Simulation summary

When scandium silicide (Sc2Si3) (space group Pmmn, No. 59) (no spin) is calculated with r2SCAN+rVV10, the density is 3.38 g/cm³, the cohesive energy is 5.23 eV/atom and the states at Fermi level is 0.529 per eV per atom.
We ran r2SCAN+rVV10 on Sn3Pb5TiRb2Cs10S4 (space group P-1, No. 2) and found that its density is 4.78 g/cm³, its energy above competing phases is 21 meV/atom and its cohesive energy is 2.92 eV/atom.
We ran HSE06 on Ag(BF4)F (space group P4/n) and found that its theoretical band gap is 2.81 eV.
When SnPb2GeTe4 (space group Imma, No. 74) is calculated with r2SCAN+rVV10, the volume is 31.5 Å³ per atom.
When Al2Ru3Mn3Y2B2 (space group Cm, No. 8) is calculated with r²SCAN, the volume is 15.3 Å³ per atom.
When RbKO (space group R-3m) is calculated with r²SCAN, the volume is 23.6 Å³ per atom.
We ran the RPA on the volume (on r2SCAN's orbitals) on the La-Al compound LaAl4 (space group I4/mmm, No. 139) and found that its volume by the RPA is 21.21 Å³ per atom.
When potassium lithium oxide (KLiO2) (space group P21/m, No. 11) is calculated with AFQMC on cohesion (with the RPA's size correction), the cohesive energy by AFQMC is 3.42 eV per atom and the share of the cohesive energy that comes from correlation is 50 %.
When the (112) surface of FeTh2N4 (space group I4/mmm) is calculated with GGA-PBEsol, the surface energy is 1.48 J/m².
We ran r²SCAN on Y2Cr3Sn5 (space group Pmma) and found that its net moment is 0.00 μB per atom.
When AgMnSbO4F2 (space group P21/c) is calculated with r2SCAN+U, the largest atomic moment is 2.56 μB, the magnetisation is 0.00 T and the lead of parallel spins over the best other order is -3 meV per magnetic atom.
When copper vanadium oxide (CuVO3) (space group R3c, No. 161) is calculated with r2SCAN+U+rVV10, the density is 5.45 g/cm³.
We ran r2SCAN+U on sodium iron platinum oxide (NaFe3Pt2O9) (space group P63/mcm, No. 193) and found that its largest atomic moment is 3.79 μB, its magnetisation is 0.35 T and its lead of parallel spins over the best other order is -227 meV per magnetic atom.
When Mg3ScAlN4 (space group P2/m) is calculated with r²SCAN, the volume is 11.7 Å³ per atom.
We ran r²SCAN on magnesium iron zinc germanide (Mg2FeZnGe2) (space group P4/nmm, No. 129) and found that its volume is 17.1 Å³ per atom.
When the Ti-Co-Cu-Ga compound Ti2Co3CuGa2 (space group Pn-3m, No. 224) is calculated with r²SCAN, the largest atomic moment is 1.28 μB, the magnetisation is 0.00 T, the size of the spin polarisation at Fermi level is 0.00 % and the lead of parallel spins over the best other order is -12 meV per magnetic atom.
We ran r2SCAN+U on tungsten oxide (WO2) (space group P21/c, No. 14) and found that its largest atomic moment is 0.62 μB and its magnetisation is 0.00 T.
When barium hafnium tin telluride (BaHfSnTe5) (space group P1, No. 1) is calculated with r²SCAN, the net moment is 0.00 μB per atom.
When YMn2Cm2O4NCl2 (space group P-4m2) is calculated with r²SCAN, the density is 6.96 g/cm³, the energy above competing phases is 188 meV/atom and the cohesive energy is 5.61 eV/atom.
When magnesium manganese germanide (MgMn4Ge3) (space group Pnma, No. 62) is calculated with r²SCAN, the volume is 15.1 Å³ per atom.
When the Ti-Ta-Cr compound TiTaCr (space group Cmcm, No. 63) is calculated with r²SCAN, the net moment is 0.01 μB per atom.
We ran r2SCAN+rVV10 on the (001) facet of Cd3Hg2SeS4 (space group I-4m2, No. 119) and found that its surface energy is 0.28 J/m².
When the Co-Ru compound CoRu (space group P63/mmc, No. 194) is calculated with r²SCAN, the largest atomic moment is 1.96 μB, the magnetisation is 0.00 T, the size of the spin polarisation at Fermi level is 0.00 % and the lead of parallel spins over the best other order is -11.9 meV per magnetic atom.
When the (001) surface of Mn8CuAl3B8 (space group P2/m) is calculated with r²SCAN, the surface energy is 1.80 J/m².
We ran r²SCAN on the (201) facet of Ti-W-Mn compound Ti2W8Mn5 (space group P42/mnm, No. 136) and found that its surface energy is 3.12 J/m².
When Sr3BiO5 (space group P1) is calculated with r²SCAN, the theoretical least direct gap is 1.47 eV.
We ran rev-vdW-DF2 on gallium tin selenide (GaSnSe2) (space group P3m1, No. 156) and found that its energy of formation is -0.45 eV per atom.
When Cs20P6SI14 (space group P-3, No. 147) is calculated with diffusion Monte Carlo on cohesion (with LDA's fixed nodes, against r2SCAN), the correction by diffusion Monte Carlo to the cohesive energy is 0.09 eV per atom.
When FeCo2Ga4 (space group Cmmm) is calculated with r²SCAN, the largest atomic moment is 2.21 μB, the magnetisation is 0.12 T, the size of the spin polarisation at Fermi level is 9 % and the lead of parallel spins over the best other order is 6 meV per magnetic atom.
We ran r²SCAN on Au2ZnGeS4 (space group I-4, No. 82) and found that its density is 5.83 g/cm³, its energy above competing phases is 145 meV/atom and its cohesive energy is 3.30 eV/atom.
When GeS2 (space group P-42c) is calculated with HSE06, the volume is 48.8 Å³ per atom. Experimentally, GeS2 (I-42d) has a volume of 22.88 Å³/atom (diffraction).
We ran r2SCAN+U on francium nickel iron oxide (Fr2NiFeO4) (space group P21/m, No. 11) and found that its energy of formation is -1.41 eV per atom.